First-principles data

## Ta3WCo2 in Fmm2
OFR2 results
N(E) within ~0.2 eV of EF: 0.849 states/eV per atom

## Mo-Pt compound MoPt₂ in Immm, -1% uniaxial strain along [010]
r2SCAN results
N(E) within ~0.2 eV of EF: 0.601 states/eV per atom
avg. Fermi velocity vF: 5.381 10⁵ m/s
ΔE vs. the undeformed cell: 1.267 meV/atom
axial stress under uniaxial loading (tensile positive): -2.662 GPa

## tin silicide Sn₃Si₇ in I4̄m2, at 1 GPa
MS0 results
N(E) within ~0.2 eV of EF: 0.087 states/eV per atom

## Sn₄CO in P2/m
HSEsol results
N(E) within ~0.2 eV of EF: 0.246 states/eV per atom

## molybdenum ruthenium aluminum nitride Mo₄RuAlN₂ in P6̄m2
PBEsol results
N(E) within ~0.2 eV of EF: 0.716 states/eV per atom
G_VRH: 103.0 GPa
E_VRH: 275.1 GPa
elastic stiffness constant C11: 387.1 GPa
elastic stiffness constant C12: 209.7 GPa
elastic stiffness constant C13: 211.5 GPa

## Zr₄ZnC₂Sb in P6̄m2, on the lattice of Zr4SnC2Sb
PBEsol results
N(E) within ~0.2 eV of EF: 0.580 states/eV per atom

## Ti-W compound TiW₃ in Cmcm
MS1 results
N(E) within ~0.2 eV of EF: 0.822 states/eV per atom

## KAgAsCl₆ in C2
LDA results
remark: doubtful: the average over energy may be far from the value at the Fermi level itself, and can even change the other way
N(E) within ~0.2 eV of EF: 0.576 states/eV per atom

## Pt-Au-Zn compound PtAu₂Zn in P4/mmm, on the lattice of NiAu2Zn
HSE06 results
N(E) within ~0.2 eV of EF: 0.151 states/eV per atom

## Nb-Mo compound Nb₃Mo₅ in P4mm
AM05 results
remark: doubtful
N(E) within ~0.2 eV of EF: 0.544 states/eV per atom

## Sc-Hf-Au-Zn compound ScHfAuZn in P4mm
HSE06 results
remark: doubtful
N(E) within ~0.2 eV of EF: 0.574 states/eV per atom
avg. Fermi velocity vF: 3.691 10⁵ m/s

## Zr-V-Al compound Zr₂VAl₃ in R3̄m, +2.4% uniaxial strain along [0001]
MS2 results
N(E) within ~0.2 eV of EF: 0.708 states/eV per atom
spin polarization around the Fermi energy: 0.43 %
largest local spin magnetic moment μ_spin: 1.304 Bohr magnetons

## MgNbCu4 in F-43m
r2SCAN results
N(E) within ~0.2 eV of EF: 0.735 states/eV per atom

## Sr-Ca-Rh compound SrCa₃Rh in Pm3̄m
LDA results
N(E) within ~0.2 eV of EF: 0.850 states/eV per atom

## Mo-Nb compound Mo₃Nb in Cmcm, on the lattice of Ta3Nb
r2SCAN+D3(BJ)-ATM+SOC results
N(E) within ~0.2 eV of EF: 0.484 states/eV per atom

## zirconium sulfide Zr₂S in P6₃/mmc, -0.75% uniaxial strain along [0001]
r2SCAN+SOC results
N(E) within ~0.2 eV of EF: 0.373 states/eV per atom
ΔE vs. the undeformed cell: 0.744 meV/atom
axial stress under uniaxial loading (tensile positive): -1.680 GPa

## Cu₂GeTe₃ in Imm2, +2% biaxial strain in the (010) plane, other dimensions held
r2SCAN results
N(E) within ~0.2 eV of EF: 0.184 states/eV per atom
ΔE vs. the undeformed cell: 8.374 meV/atom
mean in-plane normal stress in the tension-positive convention: 2.367 GPa

## D03 Fe₃Ga, +2.25% shear strain between [001] and [110]
TM results
N(E) within ~0.2 eV of EF: 1.053 states/eV per atom
avg. Fermi velocity vF: 2.520 10⁵ m/s
spin polarization around the Fermi energy: -54.23 %
largest local spin magnetic moment μ_spin: 2.395 Bohr magnetons
lab value: unstrained Fe3Ga (Fm-3m): ordered moment = 2.5 μB (for Fe)

## Zr-Ti-Al compound Zr₂TiAl in Fm3̄m
r2SCAN results
N(E) within ~0.2 eV of EF: 0.734 states/eV per atom
avg. Fermi velocity vF: 3.077 10⁵ m/s
spin polarization around the Fermi energy: -32.05 %
largest local spin magnetic moment μ_spin: 1.778 Bohr magnetons

## molybdenum titanium carbide Mo₂TiC₃ in I4/mmm
r2SCAN results
N(E) within ~0.2 eV of EF: 0.447 states/eV per atom

## Ni-Cu-Ga compound Ni₂CuGa₃ in P3̄m1, on the lattice of Ni2CuAl3
HSE06 results
N(E) within ~0.2 eV of EF: 0.209 states/eV per atom

## lanthanum indium telluride La₂InTe in P4/mmm
PBEsol results
N(E) within ~0.2 eV of EF: 0.791 states/eV per atom
avg. Fermi velocity vF: 3.382 10⁵ m/s
elastic stiffness constant C11: 71.99 GPa
elastic stiffness constant C12: 73.31 GPa
elastic stiffness constant C13: 12.39 GPa
elastic stiffness constant C33: 135.8 GPa

## CuSn2 in Fm-3m, on the lattice of IrSn2
HSE06 results
remark: doubtful
N(E) within ~0.2 eV of EF: 0.426 states/eV per atom
avg. Fermi velocity vF: 11.97 10⁵ m/s

## Ir-Zn-Al compound Ir₅ZnAl₄ in P4/mmm
LAK results
N(E) within ~0.2 eV of EF: 0.112 states/eV per atom